DFT-LDA gives a 2D sheet of Sb₂SSeTe [#12] (2 ML) an energy of cleavage of 0.2 J/m^2.

SCAN+rVV10 predicts that the (100) facet of In₅Cl₃I₂ [#12] (19.0 Å thick) has a VBM depth below vacuum of 5.4 eV.

r2SCAN meta-GGA gives the neutral V_Pb defect (next to 4 S and 2 Se) in Pb₄S₃Se [#2] (32-atom host supercell, chemical potentials taken from the elemental phases) (remark: doubtful) a defect formation energy of 2.4 eV.

DFT (PBEsol) gives Sn substituting for Bi in SrCuBi [P-6m2] (1 in 8) an energy of substitution of 0.2 eV.

r2SCAN meta-GGA predicts that L10 AuCu [#123] (remark: doubtful: the k-mesh, or the interpolation on it, may be too coarse) has an a-axis lattice constant of 2.854 Å and a lattice constant c of 3.567 Å. In the lab, it shows a = 2.8, c = 3.67 Å (diffraction).

r2SCAN meta-GGA predicts that Li substituting for Mg in BaMg2Si2 [I4/mmm] (1 in 10) has an energy of substitution of -0.1 eV.

r2SCAN meta-GGA predicts that Ba₄PI₅ [#12] (remark: doubtful) has a hole effective mass mh* harmonically averaged over directions of 3.550 m_0.

HSE06 hybrid DFT predicts that the (100) surface of BaCrS2 [P4/nmm] (11.4 Å film) (remark: doubtful) has a calculated bandgap energy of 0.9 eV.

r2SCAN+rVV10 predicts that the neutral Co_Sc defect in Sc₂Co₃Si [#194] (supercell of 36 atoms) has a DOS within ~0.4 eV of EF of 0.723 states/eV per atom, a near-EF spin polarization of -34.20 %, a total spin magnetic moment of the cell of 16.53 μB and a largest single-site spin moment (m_max) of 1.780 μB.

DFT (PBEsol) predicts that a (101) film of La3Ti2N6 (about 8 Å thick (on the ordered crystal's own axes)) has a vacuum work function of 4.0 eV.

SOGGA gives the neutral Ga_Sc defect (17-fold site) in Sc₃Cu₆Ga₅ [#12] (supercell of 28 atoms) a DOS within ~0.4 eV of EF of 0.466 states/eV per atom.

r2SCAN meta-GGA gives KHoS₂ [#166] (remark: not the ground state) a mean atomic volume of 26 Å³ per atom. In experiments on KHoS2 (R-3m), the volume is 25.39 Å³/atom (303 K, diffraction).

r2SCAN+D3(BJ) gives the (100) facet of Y₂Cu₂O₅ [#12] (5.7 Å thick) a specific surface energy of 1.1 J/m^2.

DFT (PBEsol) gives the (11-20) facet of GdTlSe₂ [#166] (6.2 Å thick) an electron affinity of 3.8 eV.

HSE12 predicts that the Bi_Te defect in Pb₄Se₃Te [#123] (on 1 of 4 sublattice sites) (remark: doubtful) has a total spin magnetic moment of the cell of 0.000 μB and a largest single-site spin moment (m_max) of 0.000 μB.

BLYP gives GeSi₂ [#53] (remark: doubtful: the k-points may have missed a band edge, or a crossing of bands) a calculated widest DOS gap near the Fermi level EF of 0.612 eV and a calculated gap between the highest occupied and lowest unoccupied levels of 0.612 eV.

HSE12s+SOC predicts that the (100) facet of Zr₂PdH₂ [#139] (6.3 Å thick) has a calculated bandgap energy of 0.0 eV.

r2SCAN meta-GGA gives the (110) facet of CaMgYZn [#99] (7.6 Å thick) a specific surface energy of 0.9 J/m^2.

r2SCAN meta-GGA predicts that the Al_Ga defect in Hf₂GaAs₃ [#115] (on 1 of 8 sublattice sites) has a DOS within ~0.4 eV of EF of 0.333 states/eV per atom.

DFT (PBEsol) predicts that Tl₂CrF₆ [#164] has a C13 of 19.19 GPa, a C33 of 34.26 GPa, a C44 of 6.82 GPa, a largest single-site spin moment (m_max) of 1.733 μB, a Poisson's ratio from the Hill-averaged bulk and shear moduli of 0.368 and a longitudinal acoustic velocity (polycrystalline average) of 2.418 km/s.

r2SCAN+rVV10 gives the Ag_Pd defect in Ca₂PtPd [#123] (on 1 of 8 sublattice sites) a DOS within ~0.4 eV of EF of 0.261 states/eV per atom.

SevenNet-0 (machine-learned potential) gives AuAl [Pnma] (remark: doubtful: it relaxed to a cell whose proportions differ from the given one's by over 8%) a formation energy of -0.4 eV atom⁻¹. As measured, AuAl (phase not stated) has a formation enthalpy of -77.4 kJ/mol, or -0.401 eV/atom (assumed ordered).

MS-PBEl predicts that the (010) surface of Fe5NiAl6 [Cmmm] (12.1 Å film) (remark: doubtful: it includes the strain energy of another functional's geometry) has a specific surface energy of 2.1 J/m^2.

DFT (PBEsol) gives MgZn₅S₅Te [#156] a calculated widest DOS gap near the Fermi level EF of 0.288 eV and a calculated gap between the highest occupied and lowest unoccupied levels of 0.288 eV.

r2SCAN meta-GGA predicts that the Te_Sb defect in Ca₃InNSb₂ [#71] (on 1 of 10 sublattice sites) has a DOS within ~0.4 eV of EF of 0.105 states/eV per atom.

r2SCAN meta-GGA gives the neutral V_Ba defect (10-fold site) in Ba₂GaSnAs [#2] (30-atom host supercell, chemical potentials taken from the elemental phases) (remark: doubtful: a label or description may not fit the structure that was computed) a defect formation energy of 4.3 eV.

HSE06 hybrid DFT predicts that the Cu_In defect (site 3 of 3) in In₇Te₁₀ [#155] (on 1 of 14 sublattice sites) has an energy of substitution of 0.9 eV.

r2SCAN meta-GGA predicts that a (001)-cut slab of Sr₂TcO₄ (thickness ≈ 13 Å) has a vacuum work function of 1.9 eV.

r2SCAN+SOC gives the (010) facet of Ca₆PdAu₅ [#65] (7.5 Å thick) (remark: doubtful: it includes the strain energy of another functional's geometry) a specific surface energy of 0.7 J/m^2.

rev-vdW-DF2 gives GaAlSe3 [C2/m] a hole effective mass mh* harmonically averaged over directions of 0.888 m_0.

r2SCAN+rVV10 predicts that the neutral V_S defect in In₂CuMnS₄ [#121] (supercell of 32 atoms) has a DOS within ~0.4 eV of EF of 0.135 states/eV per atom, a near-EF spin polarization of 9.49 %, a total spin magnetic moment of the cell of 17.99 μB and a largest single-site spin moment (m_max) of 4.308 μB.

r2SCAN meta-GGA predicts that the (100) facet of La₂Cu₂Ga [#71] (4.3 Å thick) has a DOS within ~0.2 eV of EF of 0.961 states/eV per atom.